{"formula": "MnNi7", "sg": "Fm-3m", "case": "(001) plane strained biaxially by -2.25%, remaining dimensions unchanged", "xc": "DFT-HSE06", "theoretical band gap [eV]": 0.00}
{"formula": "Mg4SSe3", "sg": "Pm-3m", "case": "P = 9 GPa", "xc": "rMGGAC", "theoretical smallest direct gap [eV]": 3.238}
{"formula": "LaMg", "sg": "Imma", "case": "on the lattice of LaIn", "xc": "DFT-PBEsol", "density of states within about 0.2 eV of the Fermi level [states/eV per atom]": 1.043, "mean Fermi velocity [10⁵ m/s]": 2.965, "Drude plasma energy (mean over directions) [eV]": 3.380, "resistivity times mean free path, ρλ (mean over directions) [10⁻¹⁶ Ω m²]": 16.16}
{"formula": "Si3GeS8", "sg": "I-42m", "xc": "MACE-MPA-0+D3(BJ) (machine-learned potential)", "bulk modulus [GPa]": 27}
{"formula": "BaCaZnMg", "sg": "F-43m", "xc": "DFT-PBEsol", "remark": "doubtful", "resistivity at 300 K [μΩ cm]": 60.9}
{"formula": "Hf3S5Te", "sg": "P31m", "xc": "mTASK", "mean electron mass [electron masses]": 0.60}
{"formula": "Cs2SrMnI2Br4", "sg": "I4/mmm", "xc": "DFT-r2SCAN", "lowest optical phonon at the zone centre (negative if imaginary) [cm⁻¹]": -26.29}
{"formula": "BaY2S2Se2", "sg": "Cccm", "xc": "AM05", "remark": "doubtful: it includes the strain energy of another functional's geometry", "energy of formation [eV per atom]": -1.80}
{"formula": "SrMn2F6", "sg": "P-31m", "xc": "LDA+U", "largest spin moment on one atom [μB]": 4.662}
{"formula": "RbLiCdO2", "sg": "P3m1", "xc": "DFT-r2SCAN", "hole mass (harmonic mean over directions) [m_e]": 1.077}
{"formula": "CuAgZn2", "sg": "Fm-3m", "xc": "DFT-HSE06", "lowest optical phonon at the zone centre (negative if imaginary) [cm⁻¹]": 114.6}
{"formula": "InGa3As2Sb2", "sg": "Pm", "xc": "DFT-HSE06", "hole mass (harmonic mean over directions) [m_e]": 0.092}
{"formula": "B3 zinc oxide", "case": "+3% axial strain in the [001] direction", "experimental value": "unstrained ZnO (zinc blende, F-43m): band gap 3.27 eV", "xc": "DFT-r2SCAN", "theoretical band gap [eV]": 1.08}
{"formula": "BaNiCu", "sg": "P-6m2", "xc": "DFT-HSE06", "remark": "doubtful: it includes the strain energy of another functional's geometry", "energy of formation [eV per atom]": 0.11}
{"formula": "Be2HgZnSe4", "sg": "Cm", "case": "strained +5.4% in shear between [100] and [010]", "xc": "DFT-r2SCAN", "energy relative to the unstrained cell [meV/atom]": 5.039, "shear stress [GPa]": 1.396}
{"formula": "CoPtAl2", "sg": "Pmc21", "case": "cell parameters taken from CoCuAl2", "xc": "DFT-HSE06", "theoretical band gap [eV]": 0.00}
{"formula": "gallium nitride (GaN)", "experimental value": "volume 11.52 Å³/atom (diffraction)", "xc": "PET-OMAD-S (machine-learned potential)", "volume [Å³ per atom]": 11.4}
{"formula": "Mg2CdO3", "sg": "Immm", "xc": "DFT-HSE06", "theoretical band gap [eV]": 3.27}
{"formula": "SrCu2O3", "sg": "Pmmn", "case": "-1.5% axial strain in the [001] direction", "xc": "optB88-vdW", "density of states within about 0.4 eV of the Fermi level [states/eV per atom]": 0.297}
{"formula": "ScGaN2", "sg": "Pmn21", "xc": "DFT-PBEsol", "volume [Å³ per atom]": 12.7}
{"formula": "Ba2AuCu", "sg": "R3m", "case": "+1.2% uniaxial strain along [1-100]", "xc": "HSEsol", "volume [Å³ per atom]": 37.5}
{"formula": "KRb2YI6", "sg": "R-3", "xc": "rMS-RPBEl", "remark": "doubtful", "mean electron mass [electron masses]": 3.72}
{"formula": "Au2GaSb", "sg": "R3m", "xc": "DFT-PBEsol", "resistivity times mean free path, ρλ (in the basal plane) [10⁻¹⁶ Ω m²]": 10.14, "resistivity times mean free path, ρλ (along c) [10⁻¹⁶ Ω m²]": 11.05}
{"formula": "barium zincate (BaZnO2)", "sg": "Cmcm", "experimental value": "BaZnO2 (P3121): volume 17.00 Å³/atom (diffraction)", "xc": "DFT-HSE06", "volume [Å³ per atom]": 15.6}